Q: What does r2SCAN give for tetragonal LaC₂ in I4/mmm, #139 (ε_biax = +1.2% in the (001) plane)?
A: The mean atomic volume is 18 Å3/atom.
When unstrained LaC2 (I4/mmm) is measured, the volume is 16.95 Å³/atom (diffraction).

Task: estimate the rev-vdW-DF2 result for Si2GeSn in Pmm2 (+1.5% biaxial strain in the (001) plane).
Answer: mean atomic volume 25 Å3/atom

Q: What does PBE give for HfNbC₂ in R3̄m, #166?
A: The mean atomic volume is 12 Å3/atom.

Task: estimate the LDA result for CdZnO₂ in R3m, #160.
Answer: mean atomic volume 13 Å3/atom

Task: estimate the PET-OMAD-S (machine-learned potential) result for SrH₂ in Fm3̄m, #225.
Answer: mean atomic volume 16 Å3/atom
In experiments on SrH2 (Pnma), the volume is 14.93 Å³/atom (293 K, diffraction).

Q: What does PBE give for greenockite (CdS)?
A: The mean atomic volume is 27 Å3/atom.
Measurements on CdS (P63mc) find a volume of 25.12 Å³/atom (diffraction).

Q: What does LDA give for rock-salt ScAs in Fm-3m?
A: The mean atomic volume is 19 Å3/atom.
In the lab, it shows a volume of 20.39 Å³/atom (diffraction).

Q: What does PBEsol give for Sr3MgO4 in Pm-3m?
A: The mean atomic volume is 15 Å3/atom.

Task: estimate the PBEsol result for Ba in I4/mmm.
Answer: mean atomic volume 58 Å3/atom
Experimentally, Ba (Im-3m) has a volume of 63.44 Å³/atom (300 K, diffraction).

Task: estimate the r2SCAN result for Hf in P6/mmm.
Answer: mean atomic volume 22 Å3/atom
In experiments on Hf (P63/mmc), the volume is 22.35 Å³/atom (diffraction).

Task: estimate the PBEsol result for GaB₂N₂P in P3m1, #156.
Answer: mean atomic volume 10 Å3/atom

Task: estimate the PBE result for TiWN in P4/nmm, #129.
Answer: mean atomic volume 12 Å3/atom